Relaxed structures from a DFT study of vanadium (V, which isn't a vacancy) on Li's site in LiNbO3 (R3c)

They can include metastable forms and reference structures, such as a clean host or a free molecule. Learned potentials proposed many of the starting structures, and made any amorphous part.

A periodic cell (Li15Nb16O48V, charge +1, net moment 3 μB), relaxed in HSE06 with forces of up to 0.15 eV/Å left:
80
Lattice="-5.1376 -8.8986 0 -10.2753 0 0 -5.1376 -2.9662 -9.2559" pbc="T T T"
V -5.136 -2.963 -9.083
Nb -17.926 -10.358 -8.561
Nb -12.879 -10.343 -8.564
Nb -15.418 -5.983 -8.562
Nb -10.272 -5.929 -8.543
O -14.479 -10.603 -7.668
O -9.352 -10.585 -7.69
O -17.341 -8.857 -7.659
O -12.208 -8.87 -7.664
O -14.411 -7.244 -7.662
O -9.266 -7.235 -7.669
O -11.911 -6.161 -7.674
O -6.766 -6.146 -7.672
O -14.762 -4.403 -7.689
O -9.649 -4.407 -7.667
O -11.85 -2.787 -7.666
O -6.705 -2.81 -7.687
Li -10.266 -8.887 -6.971
Li -12.828 -4.457 -6.971
Li -7.717 -4.455 -6.974
Li -15.406 -8.902 -6.913
Nb -12.838 -7.405 -6.222
Nb -7.712 -7.41 -6.223
Nb -10.272 -2.969 -6.222
Nb -5.137 -2.963 -6.177
O -16.039 -10.341 -5.363
O -13.85 -8.717 -5.362
O -8.717 -8.721 -5.357
O -13.473 -5.887 -5.358
O -8.338 -5.885 -5.35
O -10.926 -10.346 -5.34
O -16.355 -7.628 -5.35
O -11.208 -7.628 -5.339
O -11.284 -4.277 -5.347
O -6.126 -4.289 -5.334
O -13.776 -3.158 -5.331
O -8.642 -3.183 -5.347
Li -17.964 -10.352 -4.662
Li -12.867 -10.376 -4.654
Li -15.391 -5.949 -4.659
Li -10.269 -5.924 -4.667
Nb -15.409 -8.894 -3.918
Nb -10.282 -8.888 -3.916
Nb -7.702 -4.461 -3.913
Nb -12.827 -4.438 -3.915
O -6.775 -9.121 -3.056
O -9.269 -1.31 -3.05
O -11.91 -9.11 -3.031
O -14.778 -7.373 -3.046
O -9.643 -7.377 -3.028
O -11.844 -5.757 -3.029
O -6.719 -5.765 -3.02
O -9.343 -4.672 -3.036
O -4.201 -4.671 -3.04
O -12.2 -2.934 -3.022
O -7.074 -2.932 -3.032
O -4.139 -1.306 -3.035
Li -12.846 -7.406 -2.37
Li -7.703 -7.436 -2.372
Li -10.252 -2.964 -2.373
Li -5.135 -2.962 -2.341
Nb -10.274 -5.926 -1.622
Nb -5.113 -5.903 -1.624
Nb -7.699 -1.509 -1.625
Nb -2.6 -1.471 -1.625
O -13.505 -8.872 -0.723
O -8.345 -8.845 -0.747
O -6.114 -7.257 -0.722
O -11.28 -7.24 -0.726
O -13.772 -6.139 -0.729
O -8.647 -6.138 -0.712
O -10.911 -4.408 -0.726
O -5.766 -4.41 -0.73
O -8.719 -2.8 -0.744
O -3.575 -2.784 -0.731
O -11.215 -1.661 -0.715
O -6.083 -1.697 -0.721
Li -7.688 -4.427 -0.026
Li -2.587 -4.434 -0.022
Li -5.128 -0.016 -0.025

A periodic cell (Li15Nb16O48V, charge -1, net moment 3 μB), relaxed in HSE06 with forces of up to 0.11 eV/Å left:
80
Lattice="-5.1376 -8.8986 0 -10.2753 0 0 -5.1376 -2.9662 -9.2559" pbc="T T T"
V -5.135 -2.942 -9.072
Nb -17.904 -10.381 -8.595
Nb -12.858 -10.363 -8.612
Nb -15.408 -6.006 -8.619
Nb -10.261 -5.962 -8.59
O -14.486 -10.576 -7.653
O -9.365 -10.57 -7.684
O -14.409 -7.244 -7.659
O -9.267 -7.246 -7.666
O -11.92 -6.141 -7.653
O -14.786 -4.372 -7.662
O -11.85 -2.799 -7.654
O -6.712 -2.817 -7.681
O -17.364 -8.87 -7.618
O -12.232 -8.874 -7.624
O -6.778 -6.133 -7.635
O -9.683 -4.421 -7.61
Li -10.262 -8.894 -6.983
Li -12.835 -4.46 -6.997
Li -7.719 -4.459 -6.993
Li -15.403 -8.903 -6.922
Nb -12.808 -7.397 -6.27
Nb -7.672 -7.382 -6.275
Nb -10.224 -2.959 -6.279
Nb -5.114 -2.97 -6.202
O -8.616 -3.166 -5.351
O -16.04 -10.324 -5.343
O -10.93 -10.342 -5.336
O -13.851 -8.673 -5.319
O -8.726 -8.674 -5.311
O -16.346 -7.617 -5.348
O -11.201 -7.611 -5.339
O -13.475 -5.871 -5.344
O -8.351 -5.869 -5.329
O -6.114 -4.269 -5.304
O -11.279 -4.21 -5.288
O -13.767 -3.139 -5.318
Li -12.853 -10.356 -4.671
Li -17.95 -10.337 -4.676
Li -15.376 -5.95 -4.652
Li -10.267 -5.914 -4.691
Nb -15.4 -8.924 -3.959
Nb -10.248 -8.899 -3.959
Nb -12.801 -4.467 -3.969
Nb -7.703 -4.485 -3.952
O -11.91 -9.097 -3.026
O -6.781 -9.101 -3.037
O -14.805 -7.38 -3.011
O -9.659 -7.395 -2.983
O -11.838 -5.771 -3.027
O -6.72 -5.764 -3.022
O -4.209 -4.653 -3.022
O -9.349 -4.648 -3.017
O -12.24 -2.942 -2.961
O -7.096 -2.938 -2.993
O -9.269 -1.317 -3.047
O -4.141 -1.315 -3.034
Li -12.849 -7.418 -2.376
Li -7.691 -7.435 -2.36
Li -10.26 -2.957 -2.363
Li -5.132 -2.974 -2.346
Nb -10.241 -5.915 -1.675
Nb -5.07 -5.89 -1.675
Nb -7.658 -1.494 -1.668
Nb -2.562 -1.472 -1.667
O -13.511 -8.859 -0.715
O -8.351 -8.834 -0.725
O -11.289 -7.202 -0.667
O -6.125 -7.212 -0.686
O -13.762 -6.127 -0.724
O -8.637 -6.12 -0.711
O -10.918 -4.388 -0.696
O -5.769 -4.395 -0.71
O -8.713 -2.746 -0.699
O -3.574 -2.733 -0.671
O -6.066 -1.679 -0.719
O -11.199 -1.647 -0.718
Li -10.253 -8.897 -0.036
Li -7.679 -4.417 -0.035
Li -2.57 -4.424 -0.029

A periodic cell (Li15Nb16O48V, charge -2), relaxed in HSE06:
80
Lattice="-5.1376 -8.8986 0 -10.2753 0 0 -5.1376 -2.9662 -9.2559" pbc="T T T"
Li -15.413 -11.774 -9.234
Li -17.889 -7.451 -9.247
Li -12.918 -7.462 -9.226
V -5.125 -2.97 -8.832
Nb -18.162 -10.525 -8.634
Nb -12.606 -10.469 -8.637
Nb -15.428 -5.695 -8.628
Nb -10.268 -5.93 -8.545
O -12.184 -8.944 -7.665
O -9.266 -7.209 -7.651
O -11.878 -6.173 -7.66
O -6.704 -6.089 -7.668
O -9.667 -4.429 -7.652
O -11.912 -2.767 -7.656
O -14.467 -10.691 -7.632
O -17.407 -8.813 -7.632
O -14.328 -7.204 -7.644
O -9.524 -10.433 -7.545
O -14.527 -4.326 -7.54
O -6.736 -3.038 -7.541
Li -15.39 -8.897 -7.146
Li -10.321 -8.806 -6.884
Li -7.754 -4.542 -6.888
Li -12.722 -4.448 -6.878
Nb -7.629 -7.519 -6.304
Nb -12.962 -7.416 -6.292
Nb -10.214 -2.847 -6.301
Nb -5.128 -2.967 -6.194
O -11.209 -7.66 -5.364
O -8.3 -5.871 -5.367
O -11.304 -4.269 -5.364
O -16.076 -10.323 -5.339
O -13.849 -8.766 -5.349
O -8.694 -8.691 -5.322
O -16.312 -7.609 -5.33
O -13.456 -5.919 -5.319
O -8.672 -3.188 -5.312
O -10.945 -10.35 -5.245
O -6.097 -4.302 -5.23
O -13.757 -3.133 -5.232
Li -10.265 -5.934 -4.703
Li -7.729 -10.34 -4.647
Li -15.363 -5.913 -4.631
Li -7.707 -1.527 -4.648
Nb -10.347 -8.845 -3.97
Nb -7.709 -4.551 -3.971
Nb -12.734 -4.399 -3.964
Nb -15.403 -8.894 -3.919
O -6.78 -9.081 -3.06
O -14.725 -7.39 -3.053
O -9.295 -1.34 -3.055
O -11.933 -9.1 -3.003
O -9.664 -7.377 -3.026
O -6.699 -5.795 -2.995
O -11.825 -5.739 -3.021
O -9.318 -4.692 -3.021
O -4.17 -4.695 -3.035
O -12.161 -2.918 -2.987
O -7.099 -2.938 -3.032
O -4.123 -1.275 -3.034
Li -5.134 -2.97 -2.451
Li -12.797 -7.381 -2.362
Li -7.75 -7.41 -2.372
Li -10.228 -3.032 -2.354
Nb -5.056 -5.876 -1.664
Nb -7.694 -1.569 -1.669
Nb -2.642 -1.444 -1.658
Nb -10.269 -5.934 -1.549
O -13.593 -8.934 -0.757
O -5.988 -7.327 -0.764
O -8.723 -2.849 -0.759
O -8.376 -8.827 -0.748
O -11.295 -7.239 -0.699
O -8.63 -6.181 -0.694
O -13.72 -6.121 -0.739
O -10.884 -4.39 -0.708
O -5.758 -4.435 -0.729
O -3.551 -2.78 -0.735
O -6.093 -1.699 -0.726
O -11.212 -1.52 -0.743

A periodic cell (Li15Nb16O48V, charge -2), relaxed in HSE06:
80
Lattice="-5.1376 -8.8986 0 -10.2753 0 0 -5.1376 -2.9662 -9.2559" pbc="T T T"
Li -15.383 -11.807 -9.225
Li -17.937 -7.459 -9.232
Li -12.896 -7.418 -9.221
V -5.124 -2.968 -8.965
Nb -17.987 -10.458 -8.62
Nb -12.756 -10.35 -8.616
Nb -15.456 -5.891 -8.616
Nb -10.266 -5.93 -8.527
O -12.163 -8.879 -7.652
O -11.892 -6.147 -7.653
O -6.773 -6.107 -7.66
O -11.86 -2.813 -7.655
O -14.514 -10.662 -7.622
O -9.444 -10.529 -7.594
O -17.367 -8.803 -7.611
O -14.33 -7.271 -7.635
O -9.278 -7.234 -7.648
O -9.635 -4.431 -7.643
O -14.658 -4.344 -7.581
O -6.685 -2.922 -7.586
Li -15.397 -8.901 -7.101
Li -10.286 -8.871 -6.91
Li -7.711 -4.482 -6.913
Li -12.796 -4.444 -6.913
Nb -7.635 -7.485 -6.277
Nb -12.931 -7.425 -6.265
Nb -10.235 -2.871 -6.269
Nb -5.127 -2.97 -6.223
O -11.298 -4.276 -5.355
O -16.083 -10.33 -5.324
O -10.921 -10.344 -5.276
O -13.838 -8.77 -5.331
O -8.69 -8.7 -5.324
O -11.205 -7.652 -5.35
O -16.311 -7.602 -5.32
O -13.473 -5.916 -5.329
O -8.311 -5.874 -5.349
O -6.115 -4.284 -5.261
O -13.76 -3.153 -5.268
O -8.658 -3.176 -5.318
Li -10.268 -5.935 -4.705
Li -7.737 -10.356 -4.638
Li -15.374 -5.898 -4.628
Li -7.687 -1.524 -4.637
Nb -10.316 -8.863 -3.966
Nb -7.711 -4.519 -3.96
Nb -12.763 -4.416 -3.959
Nb -15.403 -8.895 -3.911
O -11.911 -9.105 -3.008
O -6.774 -9.094 -3.046
O -14.743 -7.389 -3.039
O -9.635 -7.375 -3.036
O -11.839 -5.768 -3.039
O -6.706 -5.775 -3.003
O -9.338 -4.655 -3.031
O -4.183 -4.692 -3.045
O -12.181 -2.934 -2.998
O -7.088 -2.93 -3.035
O -9.285 -1.328 -3.04
O -4.118 -1.29 -3.04
Li -7.716 -7.41 -2.354
Li -5.128 -2.969 -2.441
Li -12.815 -7.407 -2.348
Li -10.255 -2.992 -2.333
Nb -10.264 -5.934 -1.61
Nb -5.079 -5.885 -1.638
Nb -7.684 -1.545 -1.645
Nb -2.625 -1.456 -1.631
O -13.537 -8.901 -0.759
O -6.051 -7.289 -0.769
O -11.213 -1.596 -0.754
O -8.367 -8.833 -0.736
O -11.239 -7.248 -0.708
O -13.733 -6.133 -0.731
O -8.642 -6.117 -0.711
O -10.932 -4.436 -0.719
O -5.76 -4.426 -0.716
O -8.721 -2.827 -0.74
O -3.561 -2.785 -0.724
O -6.082 -1.697 -0.71

A periodic cell (Li15Nb16O48V, net moment 2 μB), relaxed in HSE06 with forces of up to 0.10 eV/Å left:
80
Lattice="-5.1376 -8.8986 0 -10.2753 0 0 -5.1376 -2.9662 -9.2559" pbc="T T T"
V -5.133 -2.965 -9.075
Nb -17.908 -10.397 -8.598
Nb -12.874 -10.337 -8.562
Nb -15.41 -6.016 -8.62
Nb -10.273 -5.923 -8.542
O -14.485 -10.594 -7.669
O -9.369 -10.584 -7.688
O -12.201 -8.868 -7.656
O -14.399 -7.256 -7.666
O -9.28 -7.235 -7.669
O -11.912 -6.156 -7.674
O -14.793 -4.385 -7.661
O -9.639 -4.408 -7.661
O -11.838 -2.811 -7.657
O -6.719 -2.813 -7.694
O -17.378 -8.877 -7.622
O -6.777 -6.145 -7.641
Li -10.249 -8.89 -6.973
Li -12.853 -4.465 -6.985
Li -7.704 -4.463 -6.974
Li -15.419 -8.907 -6.94
Nb -7.669 -7.394 -6.277
Nb -12.85 -7.405 -6.224
Nb -10.277 -2.97 -6.223
Nb -5.109 -2.973 -6.207
O -16.045 -10.344 -5.359
O -13.85 -8.725 -5.358
O -13.481 -5.882 -5.358
O -8.644 -3.172 -5.351
O -10.927 -10.348 -5.338
O -8.735 -8.671 -5.316
O -16.34 -7.634 -5.347
O -11.223 -7.62 -5.342
O -8.346 -5.874 -5.337
O -11.278 -4.286 -5.343
O -6.125 -4.263 -5.31
O -13.758 -3.156 -5.322
Li -12.855 -10.388 -4.66
Li -7.696 -10.327 -4.669
Li -15.394 -5.938 -4.657
Li -10.263 -5.945 -4.681
Nb -10.255 -8.912 -3.963
Nb -7.704 -4.499 -3.958
Nb -15.409 -8.89 -3.915
Nb -12.823 -4.435 -3.912
O -6.778 -9.12 -3.054
O -9.279 -1.307 -3.05
O -11.912 -9.107 -3.025
O -14.772 -7.372 -3.043
O -9.674 -7.399 -2.988
O -11.854 -5.762 -3.029
O -6.709 -5.773 -3.026
O -9.351 -4.662 -3.02
O -4.203 -4.666 -3.043
O -12.192 -2.938 -3.016
O -7.109 -2.943 -3
O -4.129 -1.326 -3.042
Li -12.837 -7.417 -2.36
Li -7.712 -7.441 -2.376
Li -10.234 -2.962 -2.354
Li -5.148 -2.976 -2.359
Nb -10.233 -5.921 -1.677
Nb -7.653 -1.501 -1.672
Nb -5.119 -5.904 -1.62
Nb -2.607 -1.474 -1.619
O -13.509 -8.866 -0.716
O -8.354 -8.85 -0.745
O -6.118 -7.262 -0.729
O -11.299 -7.198 -0.671
O -13.786 -6.132 -0.727
O -8.629 -6.14 -0.712
O -10.915 -4.395 -0.699
O -5.773 -4.407 -0.73
O -3.571 -2.796 -0.726
O -8.725 -2.745 -0.706
O -11.223 -1.651 -0.72
O -6.058 -1.697 -0.72
Li -10.269 -8.886 -0.027
Li -12.842 -4.456 -0.019
Li -7.696 -4.407 -0.034

A periodic cell (Li15Nb16O48V, charge -2, net moment 4 μB), relaxed in HSE06 with forces of up to 0.12 eV/Å left:
80
Lattice="-5.1376 -8.8986 0 -10.2753 0 0 -5.1376 -2.9662 -9.2559" pbc="T T T"
V -5.133 -2.95 -9.049
Nb -15.392 -6.02 -8.658
Nb -17.916 -10.423 -8.63
Nb -12.863 -10.373 -8.619
Nb -10.268 -5.962 -8.594
O -14.491 -10.579 -7.655
O -9.384 -10.569 -7.658
O -14.408 -7.262 -7.663
O -9.284 -7.25 -7.668
O -11.926 -6.143 -7.655
O -6.775 -6.143 -7.65
O -11.846 -2.818 -7.653
O -6.725 -2.829 -7.682
O -17.404 -8.886 -7.586
O -12.233 -8.885 -7.621
O -14.805 -4.387 -7.636
O -9.679 -4.428 -7.613
Li -15.425 -8.915 -6.958
Li -10.261 -8.896 -6.979
Li -12.849 -4.469 -6.995
Li -7.719 -4.487 -6.987
Nb -12.819 -7.408 -6.279
Nb -7.646 -7.405 -6.318
Nb -10.234 -2.965 -6.281
Nb -5.095 -2.966 -6.236
O -8.626 -3.161 -5.356
O -16.052 -10.333 -5.346
O -10.938 -10.34 -5.325
O -13.849 -8.684 -5.313
O -8.729 -8.644 -5.276
O -16.33 -7.622 -5.349
O -11.213 -7.611 -5.344
O -13.484 -5.876 -5.347
O -8.349 -5.867 -5.344
O -11.272 -4.224 -5.283
O -6.119 -4.238 -5.267
O -13.756 -3.145 -5.323
Li -12.843 -10.374 -4.663
Li -17.961 -10.333 -4.689
Li -15.384 -5.946 -4.668
Li -10.246 -5.928 -4.689
Nb -15.406 -8.924 -3.964
Nb -10.246 -8.931 -4.001
Nb -12.807 -4.477 -3.974
Nb -7.693 -4.522 -3.994
O -11.927 -9.11 -3.016
O -6.787 -9.103 -3.04
O -14.803 -7.39 -3.008
O -11.858 -5.781 -3.026
O -6.718 -5.789 -3.022
O -9.358 -4.664 -3.022
O -4.215 -4.655 -3.021
O -12.237 -2.952 -2.959
O -7.128 -2.962 -2.969
O -9.287 -1.325 -3.049
O -4.137 -1.33 -3.034
O -9.697 -7.409 -2.948
Li -12.846 -7.435 -2.367
Li -7.719 -7.449 -2.379
Li -10.244 -2.986 -2.373
Li -5.151 -2.982 -2.366
Nb -10.219 -5.932 -1.709
Nb -5.081 -5.894 -1.68
Nb -7.635 -1.497 -1.712
Nb -2.568 -1.486 -1.674
O -13.518 -8.85 -0.712
O -8.357 -8.842 -0.726
O -6.118 -7.225 -0.676
O -13.772 -6.127 -0.727
O -8.621 -6.128 -0.713
O -10.923 -4.387 -0.706
O -5.781 -4.402 -0.711
O -8.73 -2.729 -0.676
O -3.572 -2.745 -0.669
O -6.059 -1.687 -0.719
O -11.207 -1.633 -0.718
O -11.287 -7.167 -0.631
Li -10.259 -8.891 -0.045
Li -12.827 -4.449 -0.029
Li -7.69 -4.414 -0.047

A periodic cell (Li15Nb16O48V, charge -1, net moment 1 μB), relaxed in HSE06 with forces of up to 0.11 eV/Å left:
80
Lattice="-5.1376 -8.8986 0 -10.2753 0 0 -5.1376 -2.9662 -9.2559" pbc="T T T"
Li -15.381 -11.805 -9.252
V -5.16 -2.94 -9.017
Nb -17.94 -10.405 -8.604
Nb -12.773 -10.325 -8.617
Nb -15.398 -6.001 -8.609
Nb -10.274 -5.919 -8.533
O -9.384 -10.546 -7.659
O -12.166 -8.856 -7.651
O -14.4 -7.266 -7.667
O -9.281 -7.23 -7.659
O -11.918 -6.151 -7.676
O -11.867 -2.799 -7.652
O -14.512 -10.67 -7.633
O -17.393 -8.863 -7.607
O -6.763 -6.13 -7.641
O -14.765 -4.407 -7.649
O -9.64 -4.434 -7.636
O -6.679 -2.879 -7.582
Li -15.397 -8.94 -7
Li -12.832 -4.449 -6.951
Li -10.246 -8.874 -6.942
Li -7.712 -4.462 -6.946
Nb -7.654 -7.404 -6.279
Nb -10.23 -2.884 -6.264
Nb -12.847 -7.414 -6.229
Nb -5.16 -2.965 -6.218
O -13.841 -8.731 -5.356
O -13.476 -5.894 -5.368
O -11.296 -4.266 -5.364
O -16.059 -10.314 -5.336
O -10.933 -10.338 -5.293
O -8.727 -8.653 -5.296
O -16.332 -7.61 -5.336
O -11.215 -7.614 -5.336
O -8.34 -5.865 -5.335
O -8.651 -3.17 -5.309
O -13.765 -3.148 -5.328
O -6.11 -4.266 -5.242
Li -7.706 -10.33 -4.674
Li -10.271 -5.905 -4.705
Li -15.366 -5.919 -4.647
Li -7.711 -1.494 -4.638
Nb -10.259 -8.904 -3.956
Nb -7.704 -4.497 -3.953
Nb -12.78 -4.398 -3.966
Nb -15.409 -8.88 -3.913
O -14.749 -7.361 -3.058
O -4.186 -4.666 -3.064
O -11.916 -9.089 -3.002
O -6.774 -9.099 -3.043
O -9.679 -7.385 -2.964
O -6.719 -5.773 -3.007
O -11.853 -5.74 -3.046
O -9.353 -4.646 -3.003
O -12.183 -2.912 -3.009
O -7.111 -2.93 -2.986
O -9.283 -1.296 -3.04
O -4.126 -1.312 -3.027
Li -12.828 -7.378 -2.376
Li -7.71 -7.428 -2.372
Li -10.228 -2.964 -2.352
Li -5.143 -2.973 -2.388
Nb -10.235 -5.913 -1.662
Nb -5.089 -5.869 -1.65
Nb -7.652 -1.483 -1.665
Nb -2.598 -1.469 -1.613
O -6.067 -7.259 -0.776
O -13.534 -8.85 -0.705
O -8.343 -8.835 -0.744
O -11.304 -7.178 -0.658
O -13.765 -6.109 -0.731
O -8.672 -6.101 -0.68
O -10.932 -4.369 -0.7
O -5.767 -4.393 -0.737
O -3.566 -2.785 -0.718
O -8.733 -2.739 -0.705
O -6.063 -1.673 -0.706
O -11.221 -1.621 -0.693
Li -12.833 -4.457 -0.021
Li -7.695 -4.405 -0.026

A periodic cell (Li15Nb16O48V, charge +4), relaxed in DD-RSH-CAM:
80
Lattice="-5.1376 -8.8986 0 -10.2753 0 0 -5.1376 -2.9662 -9.2559" pbc="T T T"
V -5.131 -2.961 -9.185
Nb -17.887 -10.338 -8.551
Nb -12.918 -10.324 -8.543
Nb -15.425 -6.024 -8.545
Nb -10.274 -5.93 -8.516
O -9.385 -10.704 -7.783
O -14.843 -4.319 -7.775
O -6.594 -2.778 -7.77
O -12.233 -8.869 -7.672
O -9.248 -7.212 -7.656
O -11.9 -6.187 -7.661
O -6.759 -6.158 -7.679
O -9.68 -4.404 -7.655
O -11.835 -2.767 -7.677
O -14.441 -10.616 -7.617
O -17.38 -8.88 -7.616
O -14.417 -7.198 -7.615
Li -10.285 -8.89 -7.027
Li -7.712 -4.46 -7.035
Li -12.83 -4.443 -7.036
Li -15.408 -8.897 -6.841
Nb -12.845 -7.382 -6.2
Nb -7.73 -7.428 -6.202
Nb -10.252 -2.975 -6.202
Nb -5.137 -2.967 -6.142
O -16.008 -10.352 -5.358
O -13.861 -8.687 -5.362
O -16.377 -7.657 -5.353
O -10.913 -10.346 -5.328
O -8.74 -8.7 -5.336
O -11.219 -7.639 -5.302
O -13.443 -5.878 -5.33
O -8.323 -5.889 -5.308
O -11.285 -4.266 -5.31
O -6.124 -4.28 -5.318
O -13.779 -3.165 -5.32
O -8.648 -3.218 -5.328
Li -12.906 -10.383 -4.73
Li -17.952 -10.318 -4.724
Li -15.373 -5.983 -4.727
Li -10.275 -5.932 -4.68
Nb -15.408 -8.894 -3.919
Nb -10.358 -8.839 -3.929
Nb -7.713 -4.551 -3.932
Nb -12.744 -4.398 -3.932
O -6.768 -9.132 -3.058
O -14.794 -7.368 -3.055
O -9.258 -1.3 -3.058
O -11.917 -9.103 -2.978
O -9.697 -7.376 -3.002
O -6.71 -5.768 -2.972
O -11.815 -5.706 -3
O -9.31 -4.715 -3
O -4.17 -4.667 -3.002
O -12.194 -2.924 -2.976
O -7.089 -2.949 -3.006
O -4.144 -1.276 -3
Li -12.841 -7.377 -2.434
Li -7.734 -7.437 -2.432
Li -10.238 -2.978 -2.429
Li -5.13 -2.96 -2.34
Nb -4.99 -5.819 -1.721
Nb -7.686 -1.663 -1.721
Nb -2.728 -1.406 -1.714
Nb -10.273 -5.927 -1.611
O -8.325 -8.828 -0.738
O -11.33 -7.23 -0.723
O -13.764 -6.171 -0.731
O -8.628 -6.193 -0.714
O -5.72 -4.462 -0.712
O -10.871 -4.37 -0.718
O -8.743 -2.791 -0.74
O -3.558 -2.72 -0.716
O -6.144 -1.719 -0.709
O -13.828 -8.93 -0.64
O -5.903 -7.51 -0.632
O -11.099 -1.357 -0.628
Li -7.636 -4.443 -0.025
Li -2.606 -4.387 -0.026
Li -5.169 -0.058 -0.028

A periodic cell (Li15Nb16O48V, charge +3, net moment 1 μB), relaxed in DD-RSH-CAM with forces of up to 0.11 eV/Å left:
80
Lattice="-5.1376 -8.8986 0 -10.2753 0 0 -5.1376 -2.9662 -9.2559" pbc="T T T"
V -10.273 -11.78 -9.118
Nb -17.858 -10.359 -8.58
Nb -12.93 -10.319 -8.551
Nb -15.454 -6.01 -8.579
Nb -10.273 -5.928 -8.523
O -9.368 -10.687 -7.791
O -14.864 -4.3 -7.801
O -6.632 -2.78 -7.762
O -12.241 -8.864 -7.676
O -9.252 -7.215 -7.661
O -11.896 -6.179 -7.662
O -6.768 -6.164 -7.675
O -9.672 -4.406 -7.657
O -11.825 -2.778 -7.669
O -14.457 -10.608 -7.625
O -17.38 -8.886 -7.638
O -14.42 -7.169 -7.636
Li -10.275 -8.887 -7.011
Li -12.847 -4.452 -7.041
Li -7.716 -4.458 -7.015
Li -15.415 -8.878 -6.858
Nb -12.836 -7.389 -6.201
Nb -7.734 -7.415 -6.201
Nb -10.259 -2.978 -6.199
Nb -5.144 -2.972 -6.143
O -16.017 -10.36 -5.352
O -13.865 -8.69 -5.369
O -16.375 -7.659 -5.36
O -10.912 -10.35 -5.335
O -8.742 -8.706 -5.349
O -11.228 -7.644 -5.314
O -13.454 -5.876 -5.339
O -8.316 -5.893 -5.31
O -11.284 -4.274 -5.312
O -6.126 -4.283 -5.32
O -13.785 -3.173 -5.337
O -8.647 -3.214 -5.334
Li -12.892 -10.376 -4.679
Li -17.966 -10.329 -4.673
Li -15.386 -5.987 -4.727
Li -10.263 -5.952 -4.682
Nb -15.411 -8.895 -3.922
Nb -10.307 -8.882 -3.901
Nb -7.703 -4.494 -3.898
Nb -12.764 -4.421 -3.934
O -6.765 -9.13 -3.058
O -14.799 -7.368 -3.058
O -9.26 -1.292 -3.055
O -11.902 -9.118 -2.995
O -9.685 -7.365 -3.013
O -6.716 -5.76 -2.971
O -11.829 -5.723 -3.003
O -9.326 -4.699 -3.003
O -4.183 -4.67 -3.007
O -12.215 -2.935 -3.004
O -7.106 -2.938 -3.012
O -4.12 -1.263 -3.009
Li -12.851 -7.414 -2.418
Li -7.729 -7.449 -2.428
Li -10.252 -2.946 -2.398
Li -5.125 -2.918 -2.338
Nb -5.012 -5.828 -1.709
Nb -10.264 -5.926 -1.637
Nb -7.714 -1.568 -1.644
Nb -2.611 -1.436 -1.628
O -13.671 -8.926 -0.67
O -8.327 -8.834 -0.735
O -11.302 -7.239 -0.73
O -13.767 -6.169 -0.739
O -8.632 -6.182 -0.719
O -5.728 -4.463 -0.704
O -10.886 -4.389 -0.723
O -8.726 -2.797 -0.737
O -3.564 -2.735 -0.72
O -6.124 -1.725 -0.711
O -11.159 -1.509 -0.689
O -5.946 -7.464 -0.646
Li -7.656 -4.426 -0.021
Li -2.613 -4.417 -0.018
Li -5.141 -0.066 -0.045

A periodic cell (Li15Nb16O48V, charge +2, net moment 2 μB), relaxed in DD-RSH-CAM with forces of up to 0.13 eV/Å left:
80
Lattice="-5.1376 -8.8986 0 -10.2753 0 0 -5.1376 -2.9662 -9.2559" pbc="T T T"
V -5.14 -2.954 -9.144
Nb -17.883 -10.361 -8.569
Nb -12.896 -10.314 -8.562
Nb -15.436 -6.012 -8.562
Nb -10.275 -5.928 -8.529
O -9.361 -10.67 -7.765
O -14.821 -4.356 -7.766
O -6.642 -2.781 -7.761
O -12.235 -8.858 -7.661
O -9.256 -7.215 -7.662
O -11.9 -6.176 -7.665
O -6.765 -6.173 -7.671
O -9.673 -4.406 -7.661
O -11.829 -2.775 -7.664
O -14.446 -10.615 -7.647
O -17.378 -8.879 -7.641
O -14.413 -7.205 -7.641
Li -10.262 -8.896 -6.999
Li -12.843 -4.455 -7.003
Li -7.713 -4.445 -7.005
Li -15.408 -8.9 -6.88
Nb -12.833 -7.398 -6.205
Nb -7.724 -7.411 -6.208
Nb -10.267 -2.978 -6.207
Nb -5.137 -2.966 -6.165
O -16.015 -10.349 -5.359
O -13.858 -8.693 -5.358
O -8.736 -8.709 -5.351
O -16.37 -7.653 -5.353
O -10.903 -10.348 -5.349
O -11.222 -7.638 -5.319
O -13.453 -5.881 -5.349
O -8.321 -5.893 -5.33
O -11.285 -4.259 -5.325
O -6.136 -4.273 -5.341
O -13.787 -3.177 -5.339
O -8.647 -3.207 -5.341
Li -12.875 -10.374 -4.66
Li -17.96 -10.346 -4.669
Li -15.392 -5.962 -4.67
Li -10.269 -5.927 -4.676
Nb -15.409 -8.894 -3.919
Nb -10.29 -8.88 -3.91
Nb -7.702 -4.471 -3.909
Nb -12.813 -4.437 -3.91
O -6.763 -9.137 -3.051
O -11.896 -9.128 -3.021
O -14.801 -7.376 -3.045
O -9.671 -7.377 -3.012
O -11.83 -5.735 -3.012
O -6.711 -5.744 -3.007
O -9.33 -4.695 -3.019
O -4.183 -4.69 -3.027
O -12.225 -2.938 -3.008
O -7.101 -2.936 -3.026
O -9.261 -1.293 -3.047
O -4.127 -1.281 -3.025
Li -12.858 -7.421 -2.387
Li -7.691 -7.438 -2.385
Li -10.252 -2.954 -2.391
Li -5.137 -2.955 -2.337
Nb -10.268 -5.923 -1.635
Nb -5.086 -5.886 -1.63
Nb -7.704 -1.532 -1.627
Nb -2.62 -1.456 -1.627
O -13.569 -8.895 -0.712
O -8.33 -8.84 -0.746
O -6.055 -7.297 -0.701
O -11.297 -7.227 -0.725
O -13.777 -6.154 -0.726
O -8.644 -6.162 -0.715
O -10.886 -4.395 -0.725
O -5.74 -4.423 -0.717
O -8.728 -2.787 -0.742
O -3.577 -2.751 -0.719
O -6.105 -1.716 -0.716
O -11.204 -1.586 -0.691
Li -7.669 -4.415 -0.028
Li -2.607 -4.425 -0.02
Li -5.124 -0.04 -0.03
